Computed values

| Compound | Symmetry | System | observed | Theory | Remark | Calculated bandgap [eV] |
|---|---|---|---|---|---|---|
| UBiTe | P4/nmm | +2% (001) biaxial strain | - | HISS | - | 0.00 |
| Sn₁₃C | I-4m2 | at 4 GPa | - | PBEsol | - | 0.00 |
| Ru₃CoAgAl₄ | Fmm2 | - | - | HSE06 | - | 0.00 |
| B4 magnesium sulfide | - | - | - | TASK | - | 6.02 |
| SrNi2Ga2 | Fddd | - | - | OFR2 | - | 0.00 |
| Y2Mn2Ga2B | C2/m | -1% biaxial strain in the (100) plane | - | HSE06 | - | 0.00 |
| MoFe₃ | Pm-3m | - | - | MS-B86bl | - | 0.00 |
| Ge₅SSe₃Te | R3m | R3m ordered phase, 29% dissimilar pairs | - | r2SCAN | - | 0.38 |
| AuAg₂Te₂ | C2/m | -2.4% (010) biaxial strain | - | HSE06 | - | 0.00 |
| CeCu₂Sn₂ | I4/mmm | - | - | PBEsol+SOC | - | 0.00 |
| Cu₃ZnAl₂ | Immm | - | - | TM | - | 0.00 |
| HfZrVTe₆ | Cm | ↑↓↑↓ spin stacking of (010) planes | - | HSEsol | - | 0.00 |
| Nb3WO6 | R3 | - | - | HSE06 | - | 0.00 |
| A15 Nb₃Au | - | -3.6% (001) biaxial strain | unstrained Nb3Au (A15, Pm-3n): band gap 0 eV (a metal, no gap) | HSE06 | - | 0.00 |
| Ag₂ZnSiSSe₃ | Cm | -1.2% (001) biaxial strain | - | evGW0@r2SCAN | - | 2.00 |
| Zn₄SeSTe₂ | Aem2 | - | - | HSE06 | - | 2.15 |
| V₃B₄ | Immm | ε_[001] = -1.5%, uniaxial | - | r2SCAN | - | 0.00 |
| Ga₄BP₅ | R3m | - | - | RS-DDH | - | 1.30 |
| beta-tridymite silica | - | applied [11-20]–[0001] shear of +1.5% | unstrained SiO2 (phase not stated): band gap 9.0 eV (300 K) | B1WC | - | 7.21 |
| Zn7CuO8 | P4/mmm | +1% biaxial strain in the (110) plane | - | HSE06 | doubtful | 0.95 |
| B2 strontium oxide | - | - | SrO (Fm-3m): band gap 5.8 eV | B1WC | - | 4.13 |
| AgCu₃ | C2/m | +1.2% (001) biaxial strain | - | HSE06 | - | 0.00 |
| carbon tetraiodide | I-42m | ε_[110] = +1.6%, uniaxial | - | TASK | - | 1.80 |
| fcc neptunium dihydride | - | - | - | PBEsol | not the ground state | 0.00 |
| HfTiSSe₃ | Pm | - | - | r2SCAN+D3(BJ) | doubtful: the gap is so narrow that the bands may be crossed or inverted | 0.11 |
| Sc₂SbSe | Pmmn | - | - | HSEsol | - | 0.00 |
| nickel | R-3m | - | Ni (Fm-3m): band gap 0 eV (a metal, no gap) | HSE12s | - | 0.00 |
| Cs₂NaSbO₄ | I-4 | at 1.5 GPa | - | HSE06 | - | 4.62 |
| scandium fluoride | P6₃/mmc | - | - | LC-ωPBE | - | 13.11 |
| AlPTe₂Se₂ | P1 | - | - | HSE06 | - | 1.42 |
| InGaBi₂ | P3m1 | - | - | HSE06 | - | 0.00 |
| delafossite silver aluminate | R-3m | - | optical gap 3.6 eV (powder, diffuse reflectance) | DSH | - | 3.34 |